First-principles data

We ran PBE on tetragonal Ge5SSeTe3 (I4mm) and found that its formation energy is -0.1 eV/atom.
When tetragonal lanthanum oxide chloride (P4/nmm) (+1.5% equibiaxial strain in (001)) is calculated with PBEsol, the energy relative to the unstrained cell is 3.219 meV/atom and the mean in-plane stress, positive in tension is 1.843 GPa.
We ran rigid-ion Morse (force field) on monoclinic SnSi3O8 (C2) and found that its volume is 15 Å³/atom.
When hexagonal TiN (titanium(III) nitride) (P63/mmc) is calculated with BLYP, the density of states within about 0.2 eV of the Fermi level is 0.545 states/eV per atom.
We ran PBEsol0 on monoclinic Al5InN6 (P2/m) and found that its theoretical band gap is 5.3 eV.
When cubic Fe3S4 (triiron tetrasulfide) (Fd-3m) is calculated with PBE, the volume is 15 Å³/atom. In experiments on it, the volume is 17.20 Å³/atom (diffraction).
We ran PBE on tetragonal Sr2TiNbO6 (P4/mmm) (+0.75% equibiaxial strain in (001)) and found that its lattice constant a is 4.037 Å, its lattice constant c is 7.974 Å, its density is 5.264 g/cm³, its mean distance to the nearest neighbour is 2.153 Å, its shortest distance from Ti to its first shell of neighbours is 1.985 Å and its longest distance from Ti to its first shell of neighbours is 2.019 Å.
We ran r2SCAN on double perovskite Cs2AgInF6 (Fm-3m) and found that its electron effective mass is 0.45 m_e.
When trigonal Zn6S2Se3Te (P3m1) ([0001]–[1-100] shear strain: +3%) is calculated with PBE+D3(BJ)+U, the hole mass (harmonic mean over directions) is 0.320 m_e.
We ran HSE06 on orthorhombic ScAlNb2O8 (C222) (+3.6% equibiaxial strain in (010)) and found that its theoretical smallest direct gap is 3.160 eV.
We ran r2SCAN on rock salt scandium monoantimonide (Fm-3m) and found that its volume is 25 Å³/atom. Experimentally, it has a volume of 25.14 Å³/atom (diffraction).
When tetragonal YCd4SbO4 (P4/mmm) (at 7.5 gigapascals) is calculated with PET-OMAD-S (machine-learned potential) (remark: without LO-TO splitting), the highest zone-center phonon is 460 cm-1.
We ran PET-OMat-S+D3(BJ) (machine-learned potential) on orthorhombic Ta3VSe10 (Amm2) (at 1.5 gigapascals) and found that its volume is 30 Å³/atom.
We ran GFN1-xTB (tight binding) on hexagonal MoSSe (P-6m2) (-2.25% equibiaxial strain in (0001)) (remark: doubtful: it relaxed to a cell whose proportions differ from the given one's by over 8%) and found that its electron effective mass is 0.87 m_e.
When trigonal Mg4GeSiO8 (P3m1) ([0001] axis strained uniaxially by +1.6%) is calculated with rev-vdW-DF2, the hole mass (harmonic mean over directions) is 2.897 m_e.
When monoclinic In2PAs (Cm) ([100] axis strained uniaxially by +2%) is calculated with GFN1-xTB (tight binding), the volume is 27 Å³/atom.